DFT results

Experimentally, LiTaO3 (R3c) has a volume of 10.57 Å³/atom (293 K, diffraction).
Q: What does MACE-MPA-0+D3(BJ) (machine-learned potential) give for rhombohedral lithium metatantalate [R-3c, rhombohedral]?
A: The average volume per atom is 10.7 A^3/atom.

Q: What does GGA-PBE give for Ba2ZrSnO6 [P4/mmm]?
A: The elastic tensor component C33 is 274.6 GPa and the elastic tensor component C44 is 86.08 GPa.

Task: estimate the GGA-PBEsol result for monoclinic ordered PdGe₀.₁₂₅Si₀.₈₇₅ [Cm, monoclinic] (at the lattice parameters of Ni₈GeSi₇).
Answer: calculated VBM–CBM gap 0.00 eV

Task: estimate the GGA-PBE result for monoclinic ZrTi₅N₆ [C2/m, monoclinic] (+2.4% [100] uniaxial strain).
Answer: electronic density of states near the Fermi level (within about 0.4 eV) 0.426 states/eV per atom, strain energy 6.947 meV per atom and uniaxial stress σ (positive in tension) 9.252 GPa

In the lab, unstrained GeO2 (rutile, P42/mnm) shows a band gap of 4.68 eV.
Task: estimate the HSE06+D3(BJ) result for rutile GeO2 [P42/mnm] (-1% uniaxial strain along [100]).
Answer: calculated lowest direct bandgap 3.572 eV

Q: What does GGA-PBEsol give for In2GaAlN4 [Ama2] (remark: doubtful: it relaxed to a cell whose proportions differ from the given one's by over 8%)?
A: The calculated VBM–CBM gap is 0.80 eV.

Task: estimate the GGA-PBEsol result for orthorhombic BAl₃As₄ [Amm2, orthorhombic].
Answer: ΔEf -0.17 eV/atom

When unstrained GeS (Pnma) is measured, the smallest direct gap is 1.6 eV (single crystal, room-temperature absorption).
Task: estimate the GW (G0W0@PBE) result for orthorhombic germanium(II) sulfide [Pnma, orthorhombic] ((100) biaxial strain, ε = +2.4%).
Answer: calculated lowest direct bandgap 1.906 eV

Task: estimate the GGA-PBE result for tetragonal CsPbFBr₂ [P4/mmm, tetragonal] (-2.25% [110] uniaxial strain).
Answer: average volume per atom 35.8 A^3/atom

Task: estimate the LDA result for trigonal Ag₂Ga₂Se₃Te [P3m1, trigonal].
Answer: ΔEf 0.03 eV/atom

Q: What does LDA give for Sn2Ge5S7 [C2/m]?
A: The ΔEf is -0.40 eV/atom.

Task: estimate the TPSS result for rhombohedral ScGa₃B₃ [R3m, rhombohedral] (remark: doubtful: it includes the strain energy of another functional's geometry).
Answer: ΔEf 0.26 eV/atom

Q: What does GGA-PBEsol give for a 2D slab of ZrSnS₄ (uniaxial ΔL/L0 = +2% along the in-plane direction orthogonal to a shortest lattice vector) (remark: without LO-TO splitting)?
A: The highest Γ-point phonon frequency is 345 cm-1.

Q: What does revTPSS give for SiSn [R3m]?
A: The calculated VBM–CBM gap is 0.00 eV.

Task: estimate the GGA-PBEsol result for rhombohedral Sc₂In₂GaN₅ [R3m, rhombohedral] (+2% [0001] uniaxial strain).
Answer: average electron effective mass 0.35 m_0

Q: What does GGA-PBEsol give for trigonal ZrWMo₂N₄ [P-3m1, trigonal]?
A: The electronic density of states near the Fermi level (within about 0.2 eV) is 0.376 states/eV per atom.

Q: What does revPBE+D3(BJ) give for orthorhombic Sr₃BaHF₇ [Amm2, orthorhombic]?
A: The average electron effective mass is 1.73 m_0.

Task: estimate the r²SCAN result for TiAl3-type Pd₃In (initial structure: I4/mmm, variant 2).
Answer: bulk modulus B0 161 GPa

Q: What does BLYP give for rhombohedral dialuminum tritelluride [R3, rhombohedral] ([1-100]–[0001] shear strain: +4.5%)?
A: The average electron effective mass is 0.16 m_0.

Q: What does GGA-PBE give for trigonal CoAg₂Al₅ [P-3m1, trigonal] (+1.6% uniaxial deformation along [0001], cell otherwise fixed)?
A: The mean nearest-neighbor separation is 2.710 Å, the shortest Al–X distance (X in the first shell) is 2.453 Å and the distance from Al to its farthest first-shell neighbor is 2.928 Å.

Q: What does rVV10 give for a 2D slab of HfSeO (biaxial in-plane strain ε = +1%) (remark: doubtful)?
A: The CBM depth below vacuum is 2.66 eV.

Task: estimate the AM05 result for α-NaS [P-62m].
Answer: direction-averaged hole mass mh (harmonic mean) 1.043 m_0

Task: estimate the r²SCAN result for monoclinic YScIn₂N₄ [Cm, monoclinic] ((100) biaxial strain, ε = +1%).
Answer: calculated VBM–CBM gap 1.51 eV

Task: estimate the r²SCAN result for monoclinic ordered Mg₀.₅Zn₀.₅O [C2/m, monoclinic] ((001) biaxial strain, ε = -1.5%).
Answer: average electron effective mass 0.30 m_0

Task: estimate the SevenNet-0 (machine-learned potential) result for monoclinic Pb₃SSe₂ [C2/m, monoclinic] ((001) biaxial strain, ε = +3.6%).
Answer: average volume per atom 29.8 A^3/atom

Task: estimate the LDA result for antifluorite magnesium methanide.
Answer: arithmetic mean of the Voigt and Reuss shear moduli 89.54 GPa, E_Hill 208.4 GPa, elastic tensor component C11 301.9 GPa, elastic tensor component C12 3.98 GPa and elastic tensor component C44 62.87 GPa

Q: What does PET-OMAD-S (machine-learned potential) give for monoclinic ordered Ga₀.₅Al₀.₅Sb [C2/m, monoclinic] ((001) biaxial strain, ε = -2%)?
A: The average volume per atom is 22.3 A^3/atom.

Task: estimate the GGA-PBEsol result for a sheet of PbI2.
Answer: CBM depth below vacuum 3.87 eV

Q: What does LDA give for Pb₂Nb₂O₇ pyrochlore ((001) biaxial strain, ε = -1.6%)?
A: The average electron effective mass is 0.90 m_0.

Q: What does GGA-PBEsol give for rhombohedral HfSn₃S₈ [R-3m, rhombohedral] ((0001) biaxial strain, ε = +0.5%)?
A: The average volume per atom is 23.1 A^3/atom.

Q: What does GW (G0W0@LDA) give for trigonal InAl₂As₃ [P3m1, trigonal]?
A: The calculated VBM–CBM gap is 1.36 eV.

Q: What does MACE-MPA-0 (machine-learned potential) give for tetragonal HfPbSi₂O₈ [I-4m2, tetragonal]?
A: The bulk modulus B0 is 182 GPa.